First-principles data

Q: What does DFT-PBE give for the (0001) face of β-Sn$_3$N$_4$ (slab thickness = 3.4 Å)?
A: The computed bandgap energy is 1.2 eV.
Experimentally, bulk Sn3N4 (γ, spinel, Fd-3m) has a band gap of 1.6 eV (direct, approximate).

Q: What does DFT-PBEsol give for Ag3O4 (P21/c)?
A: The computed bandgap energy is 0.0 eV.

Task: estimate the PBE0@PBE result for an isolated sheet of BiInSe$_3$ (P2$_1$/m, no. 11) (2L).
Answer: computed bandgap energy 1.5 eV
As measured, BiInSe3 (alloy, R-3m) has a band gap of 0.85 eV (film, optical).

Task: estimate the DFT (LDA) result for the (100) face of WGeSi (I4mm, no. 107) (slab thickness = 6.5 Å).
Answer: computed bandgap energy 0.0 eV

Q: What does RPBE give for marcasite FeTe2 (Pnnm) (remark: doubtful: the gap is so narrow that the bands may be crossed or inverted)?
A: The computed bandgap energy is 0.1 eV.
When it is measured, the band gap is 0.92 eV (thermal gap).

Q: What does PBE+D3(BJ) give for the (11-20) surface of In4As3Sb (P3m1) (8.9 Å film)?
A: The computed bandgap energy is 1.0 eV.

Q: What does PBEsol+D3(BJ) give for CsSnF$_3$ (Pm$\bar{3}$m, no. 221)?
A: The computed bandgap energy is 1.3 eV.

Task: estimate the WC result for LiZn (Cmmm, no. 65).
Answer: computed bandgap energy 0.0 eV

Task: estimate the DFT-PBEsol result for the (11-20) surface of InAlN2 (P3m1) (6.6 Å film).
Answer: computed bandgap energy 1.2 eV
Measurements on Al0.5In0.5N (alloy, wurtzite, P63mc) find an optical gap of 2.56 eV (film, sputtered on sapphire, degenerate n-type 10^20-10^21 cm-3, Burstein-Moss shifted).

Task: estimate the DFT (r2SCAN) result for the (110) face of fcc Sn (slab thickness = 8.5 Å).
Answer: computed bandgap energy 0.0 eV
In experiments on bulk Sn (α), the band gap is 0.0 eV (300 K, direct).

Q: What does rSCAN give for the (100) face of HfO$_2$ (Pca2$_1$, no. 29) (slab thickness = 5.2 Å)?
A: The computed bandgap energy is 4.6 eV.
In experiments on bulk HfO2 (P21/c), the band gap is 5.9 eV.

Task: estimate the DFT-PBE result for NbNiSi (F$\bar{4}$3m, no. 216).
Answer: computed bandgap energy 0.0 eV